Calculated properties

| crystal | space group | lab value | functional | bulk modulus [GPa] |
|---|---|---|---|---|
| Fe15Ge8O36 | #2 | - | r²SCAN+U | 143 |
| Hf3BTe3 | #11 | - | r2SCAN meta-GGA | 57 |
| Ag2SiSe3 | #36 | - | r2SCAN meta-GGA | 48 |
| MgGa2SnN4 (magnesium gallium tin nitride) | #31 | - | r2SCAN meta-GGA | 162 |
| PtCd2In | P42/mnm | - | r²SCAN+rVV10 | 87 |
| BaIn | R-3m | - | r²SCAN+rVV10 | 16 |
| Gd2AuGe | Amm2 | - | r2SCAN meta-GGA | 82 |
| Cu6Zn3Si (copper zinc silicide) | #11 | - | r2SCAN meta-GGA | 141 |
| CaMnO3 (calcium manganese oxide) | #148 | CaMnO3 (orthorhombic perovskite, Pnma): bulk modulus 195 GPa (300 K, synchrotron powder XRD in diamond anvil cell) | r2SCAN meta-GGA | 153 |
| intermetallic LaPt2Al3 | #191 | - | r2SCAN meta-GGA | 130 |
| Fe5Ga2Ge (iron gallium germanide) | #139 | - | r2SCAN meta-GGA | 140 |
| ZnTiN2 (zinc titanium nitride) | #122 | - | r2SCAN meta-GGA | 172 |